At the DFT (PBE) level, YSc₄Si₃ (P1, #1) shows a total magnetic moment per atom of 0.00 Bohr magnetons per atom.
According to DFT (r2SCAN), Pm₃Ta₂N₆ (I4/mmm, #139) (remark: 4f moments left out) has a total magnetic moment per atom of 0.00 Bohr magnetons per atom.
At the HSEsol level, KCuThS₃ (Cmcm, #63) shows a total magnetic moment per atom of 0.00 Bohr magnetons per atom.
At the DFT (r2SCAN) level, LaMn₃N (Pm-3m, #221) shows a total magnetic moment per atom of 1.83 Bohr magnetons per atom.
At the DFT (r2SCAN) level, LiY₄MgCo₄ (P4/mbm, #127) shows a total magnetic moment per atom of 0.00 Bohr magnetons per atom.
At the DFT (r2SCAN) level, NiCoF₆ (R-3, #148) shows a total magnetic moment per atom of 0.38 Bohr magnetons per atom.
At the hybrid DFT (HSE06) level, RbYS₂ (R-3m, #166) shows a total magnetic moment per atom of 0.00 Bohr magnetons per atom.
At the DFT (r2SCAN) level, KAu2Zn2 (P-3m1) shows a total magnetic moment per atom of 0.00 Bohr magnetons per atom.
According to DFT (r2SCAN), FeV2O6 (Pnnm) has a total magnetic moment per atom of 0.44 Bohr magnetons per atom.
At the DFT (PBEsol) level, cubic BaZrO₃ (Pm-3m, #221) shows a total magnetic moment per atom of 0.00 Bohr magnetons per atom.
According to LAK, Cs₂P₃ (Fmmm, #69) has a total magnetic moment per atom of 0.00 Bohr magnetons per atom.
According to DFT (r2SCAN), LiBaLuS₃ (Cmcm, #63) has a total magnetic moment per atom of 0.00 Bohr magnetons per atom.
At the r²SCAN+rVV10 level, EuCuAs (P6₃/mmc, #194) shows a total magnetic moment per atom of 2.33 Bohr magnetons per atom. Experiment gives it a saturation moment per atom of 2.333 μB (hexagonal Ni2In-type, single crystal, in a saturating field, 2 K, vibrating sample magnetometry).
At the DFT (r2SCAN) level, K2PaF7 (C2/c) shows a total magnetic moment per atom of 0.00 Bohr magnetons per atom.
At the r²SCAN+U level, Pb₆Mn₆O₁₉ (R-3m, #166) shows a total magnetic moment per atom of 0.52 Bohr magnetons per atom.
According to DFT (PBE), CaMgIn (Pnma, #62) has a total magnetic moment per atom of 0.00 Bohr magnetons per atom.
According to DFT (r2SCAN), LaAuAl (Cmc2₁, #36) has a total magnetic moment per atom of 0.00 Bohr magnetons per atom.
At the DFT (r2SCAN) level, Ho₅Th₃S₆ (R-3m, #166) (remark: 4f moments left out) shows a total magnetic moment per atom of 0.00 Bohr magnetons per atom.
At the DFT (r2SCAN) level, wurtz-stannite Cu₂ZnGeSe₄ shows a total magnetic moment per atom of 0.00 Bohr magnetons per atom.
At the DFT (r2SCAN) level, Ba₂UZrO₆ (Fm-3m, #225) shows a total magnetic moment per atom of 0.00 Bohr magnetons per atom.
According to r²SCAN+rVV10, Tl₃LuNb₂O₈ (P-3m1, #164) has a total magnetic moment per atom of 0.00 Bohr magnetons per atom.
At the DFT (r2SCAN) level, CsPd₂F₅ (Imma, #74) shows a total magnetic moment per atom of 0.00 Bohr magnetons per atom.
At the r²SCAN+rVV10 level, Pd₅Br₂Cl₈ (P-1, #2) shows a total magnetic moment per atom of 0.00 Bohr magnetons per atom.
According to r²SCAN+rVV10, Rb₂NaAu₃As₂ (P2₁/m, #11) has a total magnetic moment per atom of 0.00 Bohr magnetons per atom.
At the DFT (PBE) level, Si₂(CN₂)N₂ (Aea2, #41) shows a total magnetic moment per atom of 0.00 Bohr magnetons per atom.
According to DFT (r2SCAN), Ti₂CO (Fd-3m, #227) has a total magnetic moment per atom of 0.00 Bohr magnetons per atom.
According to DFT (r2SCAN), TlYS₂ (P-3m1, #164) has a total magnetic moment per atom of 0.00 Bohr magnetons per atom.
At the r²SCAN+rVV10 level, K₂CuFeI₆ (P2₁/c, #14) shows a total magnetic moment per atom of 0.00 Bohr magnetons per atom.
According to DFT (r2SCAN), MgCd4TeSe4 (I-4m2) has a total magnetic moment per atom of 0.00 Bohr magnetons per atom.
At the DFT (PBE) level, LaBiTe3 (R3m) shows a total magnetic moment per atom of 0.00 Bohr magnetons per atom.
At the DFT (r2SCAN) level, Sr₂MnReO₆ (P2₁/c, #14) shows a total magnetic moment per atom of 0.37 Bohr magnetons per atom. In experiments on it, the saturation moment per atom is 0.28 μB (double perovskite, 4.2 K, at 5 T).
According to DFT (r2SCAN), Mg₆RhO₈ (Fm-3m, #225) (remark: the magnetic order is undecided) has a total magnetic moment per atom of 0.00 Bohr magnetons per atom.